Calculated properties

EuMg2As2 (P-3m1) by PBE => E<sub>f</sub> -1.0 eV/atom
CsCrF<sub>3</sub> (C2/c) by r2SCAN+U+rVV10 => max. atomic moment 3.03 Bohr magnetons, J<sub>s</sub> 0.00 T, FM stabilisation energy against the most favourable competing order -43 meV per magnetic atom
BaAgP (P-6m2) by r2SCAN+rVV10 => calculated E<sub>g</sub>^dir 1.01 eV
Rb<sub>3</sub>MnO<sub>3</sub> (C2/m), double counting: following, kelvin: 600 by PBEsol+DMFT at 600 K => magnetic-ion share of the DOS at whichever edge of that gap has the smaller share 60 %
K<sub>2</sub>Ga<sub>2</sub>Pb (I4/mmm) by r2SCAN => atomic volume 33 A^3/atom
EuS3 (P-421m) by r2SCAN+D3 => E<sub>f</sub> -1.2 eV/atom
RbLuO<sub>2</sub> (R-3m) by r2SCAN => atomic volume 16 A^3/atom [experiment: volume 15.98 Å³/atom (diffraction)]
ellisite (Tl<sub>3</sub>AsS<sub>3</sub>) by HSE06 => calculated E<sub>g</sub>^dir 1.75 eV
RhPtGe (P-62m) by r2SCAN => G 35 GPa, Young's modulus E 98 GPa
MgSn<sub>2</sub>(BO<sub>3</sub>)<sub>2</sub> (R-3) by r2SCAN+rVV10 => D<sub>calc</sub> 4.25 g cm⁻³, E<sub>hull</sub> (compound itself excluded from the hull) 33 meV/atom, cohesive energy (E<sub>coh</sub>) 5.80 eV/atom
LiScTiO<sub>4</sub> (Cmcm) by HSE06 => calculated VBM–CBM gap 5.1 eV
La5FePb3 (P63/mcm) by r2SCAN => atomic volume 33 A^3/atom